DFT results

* In3B3N4P2 (P3m1), on the lattice of Ga3B3N4P2: r²SCAN density of states within about 0.4 eV of the Fermi level 0.125 states/eV per atom
* trigonal Sr3Mg2Ag2Bi4 (No. 164), (0001) in-plane biaxial strain of -2.4%: r²SCAN lattice constant a 4.753 Å, lattice constant c 16.98 Å, density 6.816 g/cm³, mean distance to the nearest neighbour 3.000 Å, shortest distance from Bi to its first shell of neighbours 2.745 Å, longest distance from Bi to its first shell of neighbours 2.968 Å
* cubic Ag2CaGe (No. 225): GGA-PBEsol (remark: without LO-TO splitting) top optical phonon 212 cm-1
* tetragonal V2MoGe2 (No. 127), (110) in-plane biaxial strain of +1%: SevenNet-l3i5 (machine-learned potential) (remark: doubtful: it relaxed to a cell whose proportions differ from the given one's by over 8%) volume 15 Å³/atom
* CsMnCl3 (Pm-3m): HSE lattice constant a 5.133 Å, density 3.613 g/cm³, mean distance to the nearest neighbour 2.779 Å; vs experiment: a = 5.111 Å (CsMnCl3 III (cubic perovskite), high-pressure form); CsMnCl3 (CsMnCl3 I (rhombohedral, 9-layer), R-3m): density = 3.48 g/cm³ (immersion)
* orthorhombic Ga4Al3N3As4 (No. 44): r²SCAN volume 17 Å³/atom
* orthorhombic TaVO5 (No. 26), (001) in-plane biaxial strain of +3%: LAK (remark: doubtful) hole mass (harmonic mean over directions) 5.434 m_e
* orthorhombic ordered MgS0.25Se0.75 (No. 38), under biaxial strain of +3.6% in the (001) plane, other dimensions fixed: PET-OMAD-S (machine-learned potential) energy relative to the unstrained cell 19.01 meV/atom, mean in-plane stress, positive in tension 3.133 GPa
* monoclinic CaGa4O7 (No. 15): HSE theoretical band gap 4.4 eV
* orthorhombic Y3NbO7 (No. 63): HSE volume 13 Å³/atom
* tetragonal VCuCd2 (No. 123), using the VCuGa2 cell parameters: PET-OMat-S (machine-learned potential) (remark: doubtful: a control may not isolate what it is meant to, or may not be quite as described) bulk modulus 290 GPa
* monoclinic Sr2LuBiO6 (No. 12): WC theoretical smallest direct gap 1.933 eV
* monoclinic GdInCl6 (No. 15): rev-vdW-DF2 density 3.529 g/cm³, mean distance to the nearest neighbour 2.593 Å, lattice constant a 12.05 Å, lattice constant b 11.62 Å, lattice constant c 6.621 Å, β of the conventional cell 100.3 °
* cubic BaSnO3 (No. 221), at 12 GPa: GGA-PBEsol shear modulus (Hill average) 115.9 GPa, Young's modulus (Hill average) 292.9 GPa, elastic constant C11 382.9 GPa, elastic constant C12 119.1 GPa, elastic constant C44 106.3 GPa; vs experiment: BaSnO3 (Pm-3m) at ambient pressure: shear modulus = 99.9 GPa (polycrystal, 95% dense, ultrasonic pulse-echo); BaSnO3 (cubic, Pm-3m) at ambient pressure: Young's modulus = 244 GPa (ceramic, 298 K, about 95% dense)
* tetragonal ordered Hf0.75Zr0.25O2 (No. 121): vdW-DF-cx theoretical band gap 4.3 eV
* hexagonal HoFe3B2 (No. 191): r²SCAN (remark: doubtful) energy of formation -0.2 eV/atom
* alpha-Ga2O3 (No. 167): GGA-PBEsol (remark: without LO-TO splitting) top optical phonon 670 cm-1; vs experiment: Ga2O3 (corundum, R-3c): highest zone-centre phonon = 686.7 cm⁻¹ (film, Raman scattering)
* tetragonal Sc3Au2In (No. 123): PET-OMat-S (machine-learned potential) volume 21 Å³/atom
* rhombohedral CsIrF6 (No. 166): GGA-PBEsol reflectance at 589 nm 9.661 %, refractive index at 589 nm 1.902, extinction coefficient at 589 nm 0.000, refractive index at 193 nm 2.317, extinction coefficient at 193 nm 0.393
* trigonal CaNa2Se2 (No. 164): PBEsol+D3(BJ) (remark: doubtful: it includes the strain energy of another functional's geometry) energy of formation -1.5 eV/atom
* cubic AuSnSb (No. 216): GGA-PBEsol (remark: doubtful) density of states within about 0.4 eV of the Fermi level 0.335 states/eV per atom
* Pd4GeSi (P4/mmm): r²SCAN volume 16 Å³/atom
* trigonal NaLiZnTe2 (No. 156), (0001) in-plane biaxial strain of +3%: HSE volume 28 Å³/atom
* tetragonal Mn2ZnGa (No. 139): r²SCAN density of states within about 0.4 eV of the Fermi level 0.685 states/eV per atom, largest spin moment on one atom 3.047 μB
* NpNi2Si2 (I4/mmm), +2.25% biaxial strain in the (110) plane: r²SCAN density of states within about 0.4 eV of the Fermi level 0.827 states/eV per atom, spin polarisation near the Fermi level -10.17 %
* trigonal Cs2MoI3Br3 (No. 164): HSEsol net moment 0.2 μB/atom
* monoclinic V3SnO8 (No. 3): r²SCAN volume 10 Å³/atom
* rhombohedral Cs3RhF6 (No. 148): GGA-PBEsol (remark: doubtful) mean electron mass 2.16 m_e
* NaCl-type KBr, +3% axial strain along [111] at fixed cross-section: HSE theoretical band gap 5.4 eV; vs experiment: unstrained KBr (rock-salt, Fm-3m): band gap = 7.5 eV (approximate)
* orthorhombic ordered TiSi0.5Ge0.5 (No. 47): vdW-DF-cx density of states within about 0.2 eV of the Fermi level 0.588 states/eV per atom, mean Fermi velocity 3.691 10⁵ m/s
* hexagonal Fe2CoPt (No. 187): GGA-PBEsol density of states within about 0.2 eV of the Fermi level 1.085 states/eV per atom, mean Fermi velocity 2.540 10⁵ m/s, spin polarisation near the Fermi level -63.88 %, largest spin moment on one atom 2.682 μB
* monoclinic Sr2Cu2ZrSe5 (No. 12), +3% axial strain along [010] at fixed cross-section: GGA-PBEsol energy relative to the unstrained cell 6.912 meV/atom, uniaxial stress, positive in tension 3.297 GPa